{"compound": "PtS2", "space_group": "P-3m1, trigonal", "system": "uniaxial strain ∥ [1-100]: +1%", "method": "PBE+D3(BJ)", "lattice constant a [Å]": 3.603, "lattice constant c [Å]": 4.650, "density [g/cm³]": 8.287, "mean distance to the nearest neighbour [Å]": 2.393, "shortest distance from Pt to its first shell of neighbours [Å]": 2.393, "longest distance from Pt to its first shell of neighbours [Å]": 2.400, "observed": "unstrained PtS2 (CdI2 type, P-3m1): a = 3.55 Å; unstrained PtS2 (hexagonal, P-3m1): density = 7.66 g/cm³ (powder)"}
{"compound": "Sn2GeSi", "space_group": "Pmm2", "method": "GGA-PBEsol", "lattice constant a [Å]": 4.224, "lattice constant b [Å]": 4.288, "lattice constant c [Å]": 6.096, "density [g/cm³]": 5.085, "mean distance to the nearest neighbour [Å]": 2.549}
{"compound": "ordered Sn0.5Ge0.5Se", "system": "sheet", "method": "rev-vdW-DF2", "lattice constant a [Å]": 4.055, "lattice constant b [Å]": 4.433, "mean distance to the nearest neighbour [Å]": 2.630, "height between the outermost atoms [Å]": 8.434, "shortest distance from Sn to its first shell of neighbours [Å]": 2.756, "longest distance from Sn to its first shell of neighbours [Å]": 2.808}
{"compound": "KSrCO3F", "space_group": "P-6m2, hexagonal", "method": "GGA-PBEsol", "lattice constant a [Å]": 5.238, "lattice constant c [Å]": 4.695, "density [g/cm³]": 3.063, "mean distance to the nearest neighbour [Å]": 1.829, "shortest distance from O to its first shell of neighbours [Å]": 1.298, "longest distance from O to its first shell of neighbours [Å]": 1.298, "observed": "a = 5.26, c = 4.696 Å"}
{"compound": "HfZr2GeO8", "space_group": "I-4, tetragonal", "system": "(001) in-plane biaxial strain of +0.5%", "method": "GGA-PBEsol", "lattice constant a [Å]": 5.017, "lattice constant c [Å]": 10.38, "density [g/cm³]": 7.140, "mean distance to the nearest neighbour [Å]": 1.947, "shortest distance from Zr to its first shell of neighbours [Å]": 2.045, "longest distance from Zr to its first shell of neighbours [Å]": 2.235}
{"compound": "ordered WS1.25Se0.75", "space_group": "P3m1, trigonal", "method": "PBE+D3(BJ)", "lattice constant a [Å]": 3.197, "lattice constant c [Å]": 24.74, "density [g/cm³]": 8.586, "mean distance to the nearest neighbour [Å]": 2.451, "shortest distance from Se to its first shell of neighbours [Å]": 2.520, "longest distance from Se to its first shell of neighbours [Å]": 2.527}
{"compound": "CuAu-ordered In0.5Ga0.5Sb", "space_group": "P-4m2, tetragonal", "method": "GGA-PBEsol", "lattice constant a [Å]": 4.462, "lattice constant c [Å]": 6.340, "density [g/cm³]": 5.632, "mean distance to the nearest neighbour [Å]": 2.707}
{"compound": "K2Li3GaO4", "space_group": "P21/c, monoclinic", "system": "(001) in-plane biaxial strain of -0.8%", "method": "GGA-PBE", "lattice constant a [Å]": 5.548, "lattice constant b [Å]": 8.837, "lattice constant c [Å]": 11.08, "density [g/cm³]": 3.049, "mean distance to the nearest neighbour [Å]": 2.075, "shortest distance from K to its first shell of neighbours [Å]": 2.733}